Computed values

| Crystal | Space group | measured | Functional | Result |
|---|---|---|---|---|
| TiBBi | Cmcm | - | r2SCAN | bulk modulus 44 GPa |
| SrGe2B2O8 | Pnma | volume 11.79 Å³/atom (293 K, diffraction) | r2SCAN | volume 11.8 Å³/atom |
| magnesium gallium aluminum telluride (Mg3Ga4Al2Te12) | P1 | - | derived from HSE06, and from the study of doping limits (r2SCAN, against HSE06's band edges) | span between the two doping limits 0.61 eV |
| thorium manganese silicide (ThMnSi) | P4/nmm | - | r2SCAN | shear modulus 54 GPa; Young's modulus 135 GPa |